crystal & symmetry & case & method & remark & result & observed \\
\hline
B1 In5 N3 P3 & Cm & - & MACE-MPA-0 (machine-learned potential) & without LO-TO splitting & maximum zone-center phonon frequency (no LO-TO splitting) 816 cm-1 & - \\
bcc tantalum metal & - & - & PBEsol & - & average volume per atom 17.7 Å³/atom & volume 18.06 Å³/atom (diffraction) \\
Co6 Eu6 P17 & I$\bar{4}$3m & - & PBE+U & - & cell parameter a 10.27 Å & - \\
S1 Se1 W1 & - & two-dimensional structure, uniaxial strain ε$_{yy}$ = +1%, y in-plane and ⊥ shortest lattice vector & PBEsol & - & electron effective mass m* 0.38 m_0 & - \\
C2 Mn2 Pr1 & Fddd & - & PBE & - & cell parameter a 6.165 Å; unit-cell edge length b 8.571 Å; lattice parameter c 9.240 Å & - \\
CoNi3Si8 & Pmmm & -1% biaxial strain in the (001) plane & PET-OMAD-S (machine-learned potential) & - & average volume per atom 12.7 Å³/atom & - \\
LiCrO$_{2}$ (lithium chromium oxide) & C2/m & - & mBJ & doubtful & electron effective mass m* 2.08 m_0 & - \\
Mn2 O4 Y1 & C2/c & biaxially strained by +2% in the (001) plane & SevenNet-0 (machine-learned potential) & not the ground state & average volume per atom 13.6 Å³/atom & - \\
AlAsO$_{4}$ (aluminium arsenate) & I$\bar{4}$ & +1.6% (001) biaxial strain, out-of-plane dimension fixed & PBEsol & doubtful & hole eff. mass (directional harmonic avg.) 8.001 m_0 & - \\
Ni1 W1 & P4/mmm & biaxially strained by -1.2% in the (001) plane & PET-OMat-S (machine-learned potential) & - & strain energy E$_{s}$ 3.909 meV per atom; mean in-plane stress (negative in compression) -3.429 GPa & - \\
Al1 Co2 Ni1 & P$\bar{6}$m2 & - & MACE-MPA-0 (machine-learned potential) & - & average volume per atom 11.6 Å³/atom & - \\
Hf1 Mo1 N3 Zr1 & Imm2 & - & PBE & - & mean density of states in a window of roughly ±0.2 eV centred on E$_{F}$ 0.403 states/eV per atom & - \\
Co1 Fe1 Ni1 Pt1 & Pmmm & uniaxial strain ∥ [001]: +1.6% & rSCAN & doubtful & average Fermi velocity 4.537 10⁵ m/s & - \\
Cd1 Hg3 S1 Te3 & Pmm2 & uniaxial strain ∥ [100]: +2.25% & r²SCAN & - & strain energy E$_{s}$ 1.842 meV per atom; longitudinal stress in uniaxial tension (+) or compression (−) 0.764 GPa & - \\
Ge2As2Te5 & P-3m1 & -3% biaxial strain in the (0001) plane & LDA & - & strain energy E$_{s}$ 14.78 meV per atom; mean in-plane stress (negative in compression) -2.586 GPa & - \\
wurtzite indium(III) nitride & - & biaxially strained by +1.5% in the (0001) plane & PBE+D3 & - & strain energy E$_{s}$ 5.182 meV per atom; mean in-plane stress (negative in compression) 3.395 GPa & - \\
Ge1 Si2 Sn5 & Cm & - & GFN1-xTB (tight binding) & - & average volume per atom 29.1 Å³/atom & - \\
Ca3SiSe & Imma & -3% biaxial strain in the (001) plane & PBEsol & doubtful: the gap is so narrow that the bands may be inverted & hole eff. mass (directional harmonic avg.) 0.552 m_0 & - \\
Cd1 S2 Zn1 & P$\bar{4}$m2 & - & PET-MAD-S 1.6 (machine-learned potential) & - & average volume per atom 22.3 Å³/atom & - \\
Al3 As2 Sb1 & P3m1 & - & PBE+D3 & - & hole eff. mass (directional harmonic avg.) 0.228 m_0 & - \\
C2 Si1 Ta1 & P6$_{3}$mc & - & rSCAN & doubtful: it includes the strain energy of another functional's geometry & ΔH$_{f}$ -0.11 eV per atom & - \\
C2 Ge3 Si4 Sn1 & Cm & biaxially strained by -2% in the (001) plane & r²SCAN & - & average volume per atom 17.0 Å³/atom & - \\
Hf1 O6 Si1 Zn2 & R3 & - & HSE06@PBE & - & calculated energy band gap 5.40 eV & - \\
Mo1 N2 W1 & P$\bar{6}$m2 & P$\bar{6}$m2 ordered phase, 62% dissimilar pairs & r²SCAN & - & average volume per atom 10.2 Å³/atom & - \\
kesterite CNTSe & - & +1.5% (110) biaxial strain, out-of-plane dimension fixed & PBE & - & calculated energy band gap 0.00 eV & unstrained Cu2NiSnSe4 (I-4): band gap 1.1 eV (powder, diffuse reflectance) \\
VTaWC3 & P3m1 & - & PBEsol & - & DOS at the Fermi level 0.474 states/eV per atom & - \\
TiS$_{2}$ (titanium(IV) sulfide) & P$\bar{3}$m1 & uniaxial strain ∥ [1$\bar{1}$00]: +1.2% & PBE+D3(BJ) & - & ⟨ε$_{⊥}$⟩ -0.211 % & - \\
NiBr2 & P-3m1 & started as octahedral (1T) & PET-OMat-S (machine-learned potential) & doubtful: it includes the strain energy of another functional's geometry & ΔE (vs. P42/mnm phase) -99.06 meV per atom & - \\
ZrSeTe & - & sheet & PBE & doubtful & E$_{vac}$ − E$_{F}$ 4.91 eV & - \\
skutterudite cobalt triarsenide & - & +4.5% shear deformation between [001] and [110] & r²SCAN & - & nearest-neighbor distance averaged over all atoms 2.314 Å; shortest As–neighbor distance in the first coordination shell 2.303 Å; maximum distance from As to its first-shell neighbors 2.598 Å & - \\
V2TaMoC4 & C2/m & - & revPBE & - & mean density of states in a window of roughly ±0.2 eV centred on E$_{F}$ 0.455 states/eV per atom & - \\
Zn3SeTe2 & C222 & - & MACE-MPA-0 (machine-learned potential) & - & bulk modulus B$_{0}$ 48 GPa & - \\